DFT results

[PET-OMAD-S (machine-learned potential)] LiSScTe in Pmm2 (remark: without LO-TO splitting): highest optical phonon frequency at Γ = 409 cm⁻¹
[SevenNet-l3i5 (machine-learned potential)] CNTi2 in R-3m, on the lattice of Zr2CN (remark: without LO-TO splitting): highest optical phonon frequency at Γ = 505 cm⁻¹
[r2SCAN meta-GGA] As2CaPd2 in I4/mmm, +3% biaxial strain in the (001) plane (remark: without LO-TO splitting): highest optical phonon frequency at Γ = 226 cm⁻¹
[DFT (PBEsol)] Al2InN3 in P63mc (remark: without LO-TO splitting): highest optical phonon frequency at Γ = 831 cm⁻¹
[DFT (PBE)] Bi2Te3, sheet, -1% biaxial strain in its plane (remark: without LO-TO splitting): highest optical phonon frequency at Γ = 144 cm⁻¹
[DFT (PBEsol)] LuSe2Tl in R-3m (remark: without LO-TO splitting): highest optical phonon frequency at Γ = 165 cm⁻¹
[PET-OMat-S (machine-learned potential)] kesterite-type CZTS (remark: without LO-TO splitting): highest optical phonon frequency at Γ = 322 cm⁻¹; vs expt.: highest zone-centre phonon = 352 cm⁻¹ (single crystal, polarised Raman scattering)
[DFT (PBEsol)] GeO8Si3 in Immm, at 4 GPa (remark: without LO-TO splitting): highest optical phonon frequency at Γ = 922 cm⁻¹
[SevenNet-l3i5 (machine-learned potential)] silicon carbide in R-3m (remark: without LO-TO splitting): highest optical phonon frequency at Γ = 860 cm⁻¹; vs expt.: SiC (3-layer polytype, F-43m): highest zone-centre phonon = 795 cm⁻¹ (Raman)
[DFT (PBE)] rock-salt TiN in Fm-3m, -0.75% biaxial strain in the (110) plane (remark: without LO-TO splitting): highest optical phonon frequency at Γ = 528 cm⁻¹
[WC] BaTe3Ti in P63/mmc (remark: without LO-TO splitting): highest optical phonon frequency at Γ = 268 cm⁻¹
[CHGNet 0.3.0+D3(BJ) (machine-learned potential)] Zn2SSe in P-4m2, +1.5% biaxial strain in the (001) plane (remark: without LO-TO splitting): highest optical phonon frequency at Γ = 237 cm⁻¹